fcc tin by GGA-PBEsol -> ħω_p (directional average) 11.20 eV, directionally averaged resistivity–mean free path product 6.295 10⁻¹⁶ Ω m²
palladium (Pd) (space group Fm3̄m) by r²SCAN -> ħω_p (directional average) 7.132 eV, directionally averaged resistivity–mean free path product 4.555 10⁻¹⁶ Ω m² [measured: plasma energy 5.5 eV]
CaSr (space group Pmmn), superlattice with 2/2 periodicity by GGA-PBEsol (remark: doubtful) -> ħω_p (directional average) 2.220 eV, directionally averaged resistivity–mean free path product 30.92 10⁻¹⁶ Ω m²
face-centered cubic silver by GGA-PBEsol -> ħω_p (directional average) 9.224 eV, directionally averaged resistivity–mean free path product 8.329 10⁻¹⁶ Ω m² [measured: plasma energy 9.01 eV]
PbSn (space group P4/nmm), superlattice with 2/2 periodicity by GGA-PBE -> ħω_p (directional average) 8.984 eV, basal-plane Drude plasma energy ħω_p 9.144 eV, free-carrier plasma energy in the c direction 8.656 eV, directionally averaged resistivity–mean free path product 8.068 10⁻¹⁶ Ω m², resistivity–mean free path product in the basal plane 7.726 10⁻¹⁶ Ω m², ρλ figure of merit for c-axis transport 8.853 10⁻¹⁶ Ω m²
fcc lead by DFT-LDA -> ħω_p (directional average) 9.703 eV, directionally averaged resistivity–mean free path product 7.900 10⁻¹⁶ Ω m² [measured: plasma energy 7.36 eV (from a Drude fit to permittivity)]
AuPt (space group P4/nmm), superlattice with 2/2 periodicity by GGA-PBE -> ħω_p (directional average) 5.582 eV, basal-plane Drude plasma energy ħω_p 6.051 eV, free-carrier plasma energy in the c direction 4.500 eV, directionally averaged resistivity–mean free path product 8.405 10⁻¹⁶ Ω m², resistivity–mean free path product in the basal plane 7.175 10⁻¹⁶ Ω m², ρλ figure of merit for c-axis transport 12.79 10⁻¹⁶ Ω m²